Calculated properties

ReO3-type AlF3 by HSE06@PBE -> computed electronic band gap 10.03 eV [expt.: AlF3 (R-3c): band gap = 11.0 eV (approximate value)]
indium gallium nitride InGa3N4 in #1 by PBEsol+D3 -> computed electronic band gap 1.02 eV [expt.: InGa3N4 (alloy, P63mc): band gap = 2.55 eV (film, 105 nm, 295 K, optical transmission)]
Li8SrCaB4O12 in P2/m by revPBE+D3(BJ) -> computed electronic band gap 4.80 eV
CoCu intermetallic in #187, (11-20) surface plane, 3.7 Å film by vdW-DF-cx -> computed electronic band gap 0.00 eV
CaZrO3 in P3m1 by LDA -> computed electronic band gap 3.56 eV
RuSbS (001) surface in #14, 11.5 Å film by PBEsol -> computed electronic band gap 0.00 eV
Rb2TeCl6 in #225 by AM05 -> computed electronic band gap 2.28 eV [expt.: optical gap = 2.38 eV (300 K, diffuse reflectance)]
yttrium scandium nitride YScN2 in #123, (110) surface plane, 4.7 Å film by PBEsol -> computed electronic band gap 0.27 eV
cobalt palladium germanide CoPdGe in #129, (100) surface plane, 3.6 Å film by optB88-vdW -> computed electronic band gap 0.00 eV
indium gallium nitride In2GaN3 in #36 by PBE0@PBE -> computed electronic band gap 1.71 eV
KRbAu2 intermetallic in #225, (110) surface plane, 14.5 Å film by HSE06 -> computed electronic band gap 0.66 eV
3R-MoS2, two-dimensional structure, 3 layers by non-SCC DFTB+LJ (tight binding) -> computed electronic band gap 1.88 eV
NaAsF6, (001) slab, about 8 Å thick (on the ordered crystal's own axes), with Br for the outermost F by PBEsol -> computed electronic band gap 2.93 eV
Al4P2AsSb (010) surface in #8, 10.1 Å film by HSE06 -> computed electronic band gap 1.34 eV
rock-salt CdS (110) surface, 17.2 Å film by r²SCAN -> computed electronic band gap 0.33 eV [expt.: bulk CdS (wurtzite, P63mc): band gap = 2.45 eV]
In2SeS in #160, two-dimensional structure, 2 layers by PBE+D3(BJ) -> computed electronic band gap 1.20 eV
Cd3ZnS2Se2 (010) surface in #8, 4.2 Å film by PBE -> computed electronic band gap 2.08 eV
titanium niobium oxide TiNbO4 in #65, (010) surface plane, 6.8 Å film by PBE -> computed electronic band gap 0.00 eV
WSeTe in #186, two-dimensional structure, 2 layers by HSE06@PBE -> computed electronic band gap 1.31 eV
lead titanium telluride PbTiTe3 in #160, two-dimensional structure, 2 layers by rev-vdW-DF2 -> computed electronic band gap 0.00 eV
PdPt intermetallic, (101) slab, about 11 Å thick ({111} on the underlying cubic axes), with Au for the outermost Pd by LDA -> computed electronic band gap 0.00 eV
MoTe4Br in #2, two-dimensional structure, 1 layer by HSE06@PBE -> computed electronic band gap 1.56 eV
Zn2SeS in #115 by HSE06@PBE -> computed electronic band gap 2.67 eV
wurtzite ZnS in P63mc by HSE06@PBE -> computed electronic band gap 3.22 eV [expt.: band gap = 3.87 eV]